Calculated properties

At the DFT (r2SCAN) level, BaYFe4Si4 (space group P4/mmm) shows a theoretical density of 5.21 g/cc, an atomization energy per atom of 4.72 eV per atom and an electronic density of states at the Fermi level N(E_F) of 0.49 per eV per atom.

According to DD-r2SCANH with spin-orbit coupling, LuSbO4 (space group P2/c) has an offset of the lowest direct gap above the band gap computed with DD-r²SCANH of 0.06 eV.

At the r2SCAN+rVV10 level, MgTe (magnesium telluride) (space group P42/mnm) shows a calculated minimum direct energy gap of 3.06 eV. When MgTe (F-43m) is measured, the band gap is 3.5 eV (quoted in the Experimental column of Table 1).

According to r2SCAN+rVV10, NaMgHgSbTe (space group P3m1) has a bulk modulus of 34 GPa.

According to r2SCAN+rVV10, BiZn2RhO5 (bismuth zinc rhodium oxide) (space group Pmc21) has an average volume per atom of 12.6 Å³/atom.

At the DFT (r2SCAN) level, Cs5KAsI3 (space group P21/c) shows a theoretical density of 3.57 g/cc, an energy above the convex hull of competing phases of 19 meV/atom and an atomization energy per atom of 2.32 eV per atom.

At the r2SCAN+U level, CoWO3(BO3) (space group P-1) shows a magnetic moment of 0.00 μ_B/atom.

According to DFT (r2SCAN), InVO4 (indium vanadium oxide) (space group P21/c) has a magnetic moment of 0.00 μ_B/atom.

At the DFT (r2SCAN) level, Mn3FeB16 (manganese iron boride) (space group P2/m) shows a bulk modulus of 281 GPa.

According to r2SCAN+U, Ba2FeCrO5 (barium iron chromium oxide) (space group P63/mmc) has a magnetic moment of 0.00 μ_B/atom.

At the r2SCAN+U level, FeF3 (iron fluoride) (space group P63/m) shows a magnetic moment of 0.42 μ_B/atom.

According to DFT (r2SCAN), CsLiMgH4 (space group R3m) has a calculated electronic band gap of 3.49 eV.

At the DFT (r2SCAN) level, Ti2MoCrB8 (titanium molybdenum chromium boride) (space group R3m) shows an E_form of -0.74 eV per atom.

At the DFT (r2SCAN) level, a (111) slab of FrK2As (francium potassium arsenide) (space group Fm-3m) shows a surface energy γ of 0.18 J/m^2.

At the r2SCAN+rVV10 level, In4Bi3Sb (indium bismuth antimonide) (space group I-42m) shows an average volume per atom of 37.0 Å³/atom.

At the DFT (r2SCAN) level, a (2-1-13) slab of V12Cu3Ga5N4 (vanadium copper gallium nitride) (space group R3) shows a surface energy γ of 2.64 J/m^2.

According to DFT (r2SCAN), Al3NbO6 (aluminum niobium oxide) (space group C2/m) has an E_form of -3.07 eV per atom.

At the DFT (r2SCAN) level, Co3GaC (cobalt gallium carbide) (space group Pm-3m) shows a theoretical density of 8.29 g/cc, an energy above the convex hull of competing phases of 101 meV/atom, an atomization energy per atom of 4.90 eV per atom and an electronic density of states at the Fermi level N(E_F) of 0.36 per eV per atom.

According to r2SCAN+rVV10, NiAs2S4 (space group P21/m) has a calculated electronic band gap of 0.70 eV.

According to r2SCAN+U+rVV10, Mn2HfSi2O9 (space group Cm) has an E_form of -2.77 eV per atom.

According to r2SCAN+rVV10, a (001) slab of CdBr2Cl3 (space group P-1) (remark: perhaps lowered by a distortion) has a surface energy γ of 0.19 J/m^2.

At the r2SCAN+rVV10 level, ZrV2S5 (zirconium vanadium sulfide) (space group P4/mmm) shows an E_form of -1.20 eV per atom.

According to DFT (r2SCAN), CoGaGe2 (cobalt gallium germanide) (space group P3m1) has an average volume per atom of 15.8 Å³/atom.

At the r2SCAN+U level, FeTiO3 (space group P-1) shows an E_form of -2.59 eV per atom. Experimentally, FeTiO3 (trigonal, R-3) has a formation enthalpy of -2.56 eV/atom (298 K).